Compound; Space group; System; Functional; Result; observed
orthorhombic SSe2Zn3; Immm; -; GGA-PBEsol; "density 6.125 g/cm³; mean distance to the nearest neighbour 2.550 Å; lattice constant a 3.647 Å; lattice constant b 5.198 Å; lattice constant c 11.05 Å; mean distance from the Zn site to its 6 nearest neighbours 2.595 Å"; -
trigonal As5In6P; P3m1; -; r²SCAN; "lattice constant a 4.296 Å; lattice constant c 21.04 Å; density 5.407 g/cm³; mean distance to the nearest neighbour 2.621 Å; shortest distance from P to its first shell of neighbours 2.563 Å; longest distance from P to its first shell of neighbours 2.603 Å"; -
orthorhombic Ge2NiPd; Pmc2_1; -1.5% (001) biaxial strain; r²SCAN; volume 14.5 Å³/atom; -
CuGaS2; P3m1; -; PBE+D3; volume 19.1 Å³/atom; CuGaS2 (I-42d): volume 18.72 Å³/atom (diffraction)
monoclinic Cu3Li4NbO8; C2/m; +4.5% (001) biaxial strain; MACE-MPA-0 (machine-learned potential); "energy relative to the unstrained cell 23.84 meV/atom; mean in-plane stress, positive in tension 7.982 GPa"; -
orthorhombic AlAsBN; Pmc2_1; -; MACE-MPA-0 (machine-learned potential); volume 13.1 Å³/atom; -
Hf4C3N; Pm-3m; -; PET-OMat-S (machine-learned potential); volume 12.3 Å³/atom; -
tetragonal CuTi; P4/nmm; -4.5% (001) biaxial strain; GGA-PBE; "density of states within about 0.2 eV of the Fermi level 0.599 states/eV per atom; mean Fermi velocity 4.080 10⁵ m/s; energy relative to the unstrained cell 27.16 meV/atom; mean in-plane stress, positive in tension -5.655 GPa"; -
trigonal Cd3STe5Zn3; P3m1; -; r²SCAN; "density 5.521 g/cm³; mean distance to the nearest neighbour 2.645 Å; lattice constant a 4.386 Å; mean distance from the Cd site to its 4 nearest neighbours 2.731 Å"; -
hexagonal Cl3Mn2N3Y2; P-6m2; -; HSE; magnetic moment 0.75 μB/atom; -
rhombohedral C5Si4Ti; R3m; -; GGA-PBE; formation energy -0.20 eV/atom; -
orthorhombic Sn; Immm; -; r2SCAN+SOC; density of states within about 0.4 eV of the Fermi level 0.528 states/eV per atom; -
rhombohedral HfN7Nb2Ti4; R3m; -; MACE-MPA-0 (machine-learned potential); bulk modulus 270 GPa; -
hexagonal Fe3Mn3Sn2; P-6m2; -; revTPSS; "density of states within about 0.2 eV of the Fermi level 0.761 states/eV per atom; spin polarisation near the Fermi level 15.10 %; largest spin moment on one atom 1.923 μB"; -
ScBN2; C2/m; -; GGA-PBE; volume 9.5 Å³/atom; -
tetragonal Ba2CaO6W; I4/m; +1.2% (110) biaxial strain; PET-OMAD-S (machine-learned potential); volume 14.9 Å³/atom; unstrained Ba2CaO6W (I4/m): volume 14.81 Å³/atom (diffraction)